Calculated properties

Crystal & Space group & Theory & Remark & ΔE$_f$ [eV/atom] & measured \\
\hline
ZnP$_2$ & No. 160 & rSCAN & doubtful: it includes the strain energy of another functional's geometry & 0.2 & ZnP2 (tetragonal, P41212): formation enthalpy -101.7 kJ/mol (298 K) \\
NaAg$_3$HfS$_4$ & No. 46 & LDA & doubtful: it includes the strain energy of another functional's geometry & -0.7 & - \\
Nb2Cr3N5 & P-6m2 & RPA@r2SCAN & - & -0.7 & - \\
wurtzite SnC & No. 186 & PBEsol & - & 0.7 & - \\
Rh2Al3 & Fddd & LDA & doubtful: it includes the strain energy of another functional's geometry & -0.9 & - \\
BiTe & Fm-3m & LDA & - & -0.1 & BiTe (P-3m1): formation enthalpy -34 kJ/mol (298 K, EMF of concentration cells) \\
CoCr2SnO6 & R3 & PBEsol & - & -1.6 & - \\
SnGe$_3$Te$_4$ & No. 47 & MS2 & doubtful: it includes the strain energy of another functional's geometry & -0.1 & - \\
C$_7$Si$_5$ & No. 6 & MS-PBEl & - & 0.5 & - \\
Ag8In3Bi & R3m & HSE06 & - & 0.0 & - \\
AgF2H & R-3m & PBEsol & - & -1.3 & - \\
TaNbCo$_2$Ag$_4$ & No. 115 & LAK & doubtful: it includes the strain energy of another functional's geometry & 0.7 & - \\
Cd$_3$Sn$_3$S$_4$Se$_2$ & No. 12 & LDA & doubtful: it includes the strain energy of another functional's geometry & -0.5 & - \\
BaPt$_3$Si & No. 129 & LDA & doubtful: it includes the strain energy of another functional's geometry & -0.8 & - \\
NaAuSe & P63/mmc & LDA & - & -0.5 & - \\
NbW3Se8 & Pmm2 & LDA & doubtful: it includes the strain energy of another functional's geometry & -0.7 & - \\